Simulation summary

tetragonal PrAg2Si2 (I4/mmm) / r²SCAN / mean atomic volume: 19 Å³ per atom [lab value: volume = 19.15 Å³/atom (diffraction)]
stannite-type silver zinc tin sulfide / DD-RSH-CAM with spin-orbit coupling / calculated difference between the lowest direct and fundamental band gaps (E_dir − Eg) in DD-RSH-CAM: 0.00 eV
hexagonal V2IrC (P63/mmc) / r²SCAN / shear modulus of elasticity: 160 GPa / Young's modulus E: 405 GPa
Hf3ZrO (Cm) / Meep, on r2SCAN / wire-grid PER at 365 nm: 27.5 dB / TM transmittance of the wire-grid polarizer at 365 nm: 67 %
antifluorite lithium telluride / HSE / calculated minimum direct band gap: 4.04 eV
monoclinic CrAsSe3 (C2/m), temperature: 300, mass of: As, mass: 31.0 / Boltzmann equation in r2SCAN+rVV10, with As's mass set to 31 (remark: without scattering by spins) / b-direction κph at 300 K from the Peierls–Boltzmann equation at the r²SCAN level, with one element assigned a different atomic mass: 7.42 W/(m K) / κph ∥ c (300 K, phonon BTE, DFT-r2SCAN, modified mass for one element): 6.99 W/(m K)
MgGe(BO3)2 (R-3), (10-17) surface / r²SCAN / surface energy per unit area: 1.1 J m-2
orthorhombic SmPdGe (Pnma) / r²SCAN (remark: 4f levels left out) / calculated E_gap: 0.0 eV
monoclinic AgCuO2 (C2/m), temperature: 300 / Boltzmann equation in PET-OMat, on a structure that the potential relaxed and DFT didn't / mean LTC at 300 K (phonon Boltzmann equation, machine-learned force field): 21.06 W/(m K) / largest eigenvalue of the κl tensor at 300 K (MLIP + BTE): 44.14 W/(m K) / lattice thermal conductivity along the least conductive direction at 300 K (BTE, machine-learned potential): 2.03 W/(m K) / lattice thermal conductivity anisotropy ratio κ_max/κ_min at 300 K (BTE, machine-learned potential): 21.77 / average isotopically pure lattice thermal conductivity at 300 K (BTE, machine-learning potential): 21.43 W/(m K) / phonon ⟨Γ/ω⟩ at 300 K (MLIP, BTE): 1.80 %
cubic Cs2LiTmCl6 (Fm-3m) / r²SCAN (remark: 4f levels left out) / calculated E_gap: 5.8 eV
monoclinic CaHg2Te3 (Cc) / r2SCAN+rVV10 / net magnetization: 0.0 μB per atom
monoclinic CuAlTeSe (Cc) / r²SCAN / κ_lat along the a axis at 300 K from the phonon Boltzmann equation in r2SCAN: 6.75 W/(m K) / lattice thermal conductivity along the b axis at 300 K (BTE, r2SCAN): 6.03 W/(m K) / c-axis κ_lat at 300 K from first-principles Boltzmann transport (r²SCAN): 7.28 W/(m K) / mean free path above which phonons carry half of the heat at 300 K (Boltzmann transport, r²SCAN): 156.4 nm / κL (avg., isotopically pure, 300 K, r2SCAN-BTE): 6.82 W/(m K) / Γ_4ph/Γ_total of heat-carrying phonons at 300 K (r2SCAN, BTE): 13.1 %
hexagonal CaNi5 (P6/mmm) / r2SCAN+rVV10 / Ep,mid/Ep,max of the three principal plasma energies: 0.87 / integrated solar absorptance A_sol of an optically flat surface: 36 % / visible light transmittance of a film 10 nm thick: 25 % / plasmonic quality factor −ε1/ε2 at 633 nm: 0.40 / 633 nm reflectivity: 63 % / polarization-dependent reflectance difference (633 nm): 1 points
β-gallium oxyhydroxide, temperature: 300 / Boltzmann equation in the hybrid HSE06 / average κL at 300 K (HSE06, BTE): 10.91 W/(m K) / smallest principal value of the HSE06 BTE lattice thermal conductivity tensor at 300 K: 8.42 W/(m K) / ratio of largest to smallest principal lattice thermal conductivity at 300 K from the phonon Boltzmann equation at the HSE06 level: 1.86 / average phonon broadening relative to mode frequency at 300 K from the BTE with the HSE06 hybrid functional: 1.90 % / off-diagonal fraction κOD/κL at 300 K from phonon Boltzmann transport at the HSE06 level: 2.18 %
ZrVO4 (P2/c) / r2SCAN+U, with HSE06's ε∞ / highest Γ-point phonon frequency including LO–TO splitting: 848 1/cm / refractive index for light polarised along the slowest principal axis: 2.45
monoclinic Tb3GaTe2 (C2/m), temperature: 300 / HSE / fraction of the scattering of heat-carrying phonons arising from four-phonon (4ph) processes in an HSE06 Boltzmann transport calculation at 300 K: 9.8 % / phonon MFP at 50% of cumulative κL at 300 K from the HSE06 Boltzmann transport equation: 32.2 nm
triclinic Bi2FeGaO6 (P1) / HSE06, on the structure from r2SCAN+U, of the electrons alone, at long wavelengths / optical refractive index: 2.267 / linear birefringence: 0.160
orthorhombic YMoO3 (Pnma), (1 0 0) slab / r²SCAN / surface energy per unit area: 1.6 J m-2
monoclinic Tb3In5S12 (P21/m) / HSE / low-frequency dielectric constant: 19
orthorhombic MgZnS2 (Pna21), temperature: 300, grain: 20, mass of: Zn, mass: 24.3 / Boltzmann equation in the hybrid HSE06, with Zn's mass set to 24.3 / off-diagonal share of the phonon thermal conductivity at 300 K in an HSE06 BTE calculation with the mass of one atomic species changed: 1.38 % / four-phonon scattering fraction for heat-carrying phonons at 300 K (BTE, HSE06, one element's mass changed): 13.8 % / phonon mean free path at 50% cumulative lattice thermal conductivity at 300 K (BTE, HSE06, one element's mass changed): 95.0 nm / κL along a at 300 K (HSE06 BTE, one element's mass changed): 27.21 W/(m K) / lattice thermal conductivity along the b axis at 300 K from the Boltzmann transport equation in HSE06 with the atomic mass of one element changed: 26.93 W/(m K) / κph parallel to c at 300 K from the Peierls–Boltzmann equation at the HSE06 level, with one element assigned a different mass: 25.90 W/(m K)
cubic HfIr2Zn (Fm-3m), (3 3 1) slab / r²SCAN / surface energy per unit area: 2.5 J m-2
hexagonal TaRu7 (P-6m2) / r²SCAN / compression modulus: 313 GPa
hexagonal TiCuIn (P63/mmc) / r²SCAN / volumetric mass density: 7.50 g/cm^3 / E_compound − E_competing phases: 58 meV per atom / cohesive energy of the solid: 3.81 eV/atom / electronic DOS g(EF): 0.71 per eV per atom
γ-magnesium orthogermanate / r²SCAN / formation enthalpy: -2.6 eV/atom
tetragonal Ra4Hf3TiO12 (P4/mmm) / r2SCAN with the gap of HSE06, with independent particles / film k at 532 nm: 0.00 / n (film, λ = 532 nm): 2.17
antiperovskite Er3InN, (2 1 0) slab / GGA-PBEsol / workfunction: 3.3 eV
tetragonal NdBiO2Cl2 (P4mm) / HSE (remark: 4f moments left out) / net magnetization: 0.0 μB per atom
rock-salt VN (Fm-3m) / r²SCAN / volumetric mass density: 6.05 g/cm^3 / E_compound − E_competing phases: 132 meV per atom / cohesive energy of the solid: 5.95 eV/atom / electronic DOS g(EF): 0.80 per eV per atom [lab value: density = 6.13 g/cm³ (rock-salt (B1), theoretical density from lattice constant), cohesive energy = 6.24 eV per atom (cubic, atomization enthalpy at 298 K, thermochemical cycle)]
orthorhombic YMg2In3 (Cmmm), (1 0 0) slab / r²SCAN / workfunction: 3.8 eV
monoclinic La5AlSi2O13 (P21/m) / r²SCAN / shear modulus of elasticity: 56 GPa / Young's modulus E: 147 GPa
cubic CoAl2 (Fd-3m), (1 1 1) slab, non-spin-polarized / r²SCAN / workfunction: 3.7 eV
orthorhombic Li2Tl2GeTe4 (Fmm2) / r2SCAN+rVV10 / volumetric mass density: 6.37 g/cm^3 / E_compound − E_competing phases: 20 meV per atom / cohesive energy of the solid: 2.97 eV/atom